DFT results

- CaMgScWO6 in Cm: HSE06 volume 11.5 Å³ per atom
- trigonal ordered Hg0.125Zn0.875S in P3m1: GGA-PBEsol volume 19.9 Å³ per atom
- tetragonal MoRuAu in I4mm: OFR2 volume 15.5 Å³ per atom
- tetragonal GaAl2BN4 in I-4: LDA volume 9.3 Å³ per atom
- orthorhombic Zr2Ta2SiGe in Cmcm: GGA-PBEsol (remark: doubtful: it relaxed to a cell whose proportions differ from the given one's by over 8%) volume 18.0 Å³ per atom
- tetragonal InGaSbAs in P4/nmm: HISS volume 23.6 Å³ per atom
- tetragonal Ni4Zn3Al in I4/mmm, pressure: 2.5 GPa: GGA-PBEsol volume 11.4 Å³ per atom
- Ag4SrP2 in R-3m: HSE06 volume 20.0 Å³ per atom
- monoclinic MnCo4Pd in P2/m: r²SCAN+rVV10 volume 12.0 Å³ per atom
- W3Te4 in P63/m: r²SCAN+SOC volume 24.5 Å³ per atom
- Cd5S2Te3 in Imm2: GGA-PBEsol volume 30.0 Å³ per atom
- PtS2 in Fd-3m: r²SCAN volume 20.8 Å³ per atom [experiment: PtS2 (P-3m1): volume = 18.26 Å³/atom (diffraction)]
- orthorhombic Ca2CdSbBi in Cmc2_1: WC volume 29.0 Å³ per atom
- rhombohedral AgGaSe2 in R-3m: PET-OMat-S (machine-learned potential) volume 25.0 Å³ per atom [experiment: AgGaSe2 (I-42d): volume = 24.26 Å³/atom (diffraction)]
- monoclinic Sc3Tl2InS6 in C2/m: GGA-PBEsol volume 22.0 Å³ per atom
- α-nitrogen (N), pressure: 1.5 GPa: r²SCAN+D3(BJ) volume 17.0 Å³ per atom